| Formula | Space group | experiment | Functional | Result |
|---|---|---|---|---|
| CrZn₃P₄ | P-1 | - | r2SCAN+rVV10 | density 4.62 g/cm³; cohesive energy 3.08 eV/atom; states at Fermi level 0.207 per eV per atom |
| VMnNi₂Sb₂ | F-43m | - | r2SCAN | net moment 1.00 μB/atom |
| Zr2I3Br | Pmn21 | - | r2SCAN+rVV10 | bulk modulus 27 GPa |
| BaPbSn | P-3m1 | - | r2SCAN+rVV10 | energy of formation -0.67 eV/atom |
| (331)-oriented Tl₂Nb₂O₇ pyrochlore surface | - | - | r2SCAN | surface energy 0.63 J/m2 |
| NdBi₂ | Cmce | - | r2SCAN+rVV10 | energy of formation -0.79 eV/atom |
| chromium thiochloride | I4₁/a | - | r2SCAN+rVV10 | density 3.37 g/cm³; energy above competing phases 15 meV/atom; cohesive energy 3.99 eV/atom |
| CmPS₃ | P2₁/c | - | r2SCAN+rVV10 | theoretical least direct gap 2.42 eV |
| NiInC | Pm | - | r2SCAN | largest atomic moment 1.19 μB; lead of parallel spins over the best other order -8 meV per magnetic atom |
| Ti₄Nb₂Mn₆Ge | R-3m | - | r2SCAN | volume 14.8 Å³/atom |
| orthorhombic perovskite SrTcO₃ | Pnma | - | HSE06 | theoretical least direct gap 2.71 eV |
| LiSm₂YTe₅ | Cmc2₁ | - | r2SCAN+rVV10 | density 6.13 g/cm³; energy above competing phases 33 meV/atom |
| LaMnCoSi₂ | P4/nmm | - | r2SCAN with spin-orbit coupling in second variation | orbital moment of the most magnetic atom in r2SCAN 0.007 μB |
| rutile cobaltous fluoride | - | ordered moment 2.57 μB (rutile, powder, for Co, neutron diffraction) | HSE06 | largest atomic moment 2.65 μB; magnetisation 0.00 T; lead of parallel spins over the best other order -12 meV per magnetic atom |
| BaLa₅Ir₃ | P3m1 | - | r2SCAN | volume 34.6 Å³/atom |
| sodium acid fluoride | R-3m | formation enthalpy -216.6 kcal/mol (298 K) | r2SCAN | energy of formation -2.39 eV/atom |
| NiPd5In2 | P4/mmm | - | r2SCAN | largest atomic moment 0.88 μB; magnetisation 0.00 T; size of the spin polarisation at Fermi level 0.00 %; lead of parallel spins over the best other order -65 meV per magnetic atom |
| HfSn₃ | Cmmm | - | r2SCAN | density 8.40 g/cm³; energy above competing phases 58 meV/atom; cohesive energy 4.18 eV/atom; states at Fermi level 0.38 per eV per atom |
| Be₂AlF₇ | R-3 | - | the RPA on formation and cohesion (on r2SCAN's orbitals) | formation energy by the RPA -3.62 eV per atom; cohesive energy by the RPA 5.09 eV per atom |
| SrMo2O6 | P-1 | - | r2SCAN | volume 13.4 Å³/atom |
| manganous oxide | R-3m | MnO (rocksalt (B1), Fm-3m): bulk modulus 144 GPa (Murnaghan fit, K' = 3.3, static compression) | r2SCAN+U | bulk modulus 159 GPa |
| Pd₂FeGa | I4/mmm | - | r2SCAN | theoretical band gap 0.00 eV |
| yttrium orthoborate | Pnma | - | r2SCAN | density 4.09 g/cm³; energy above competing phases 44 meV/atom; cohesive energy 7.10 eV/atom |
| Ti₃TcO₈ | C222 | - | r2SCAN | density 4.40 g/cm³; energy above competing phases 48 meV/atom; cohesive energy 6.45 eV/atom |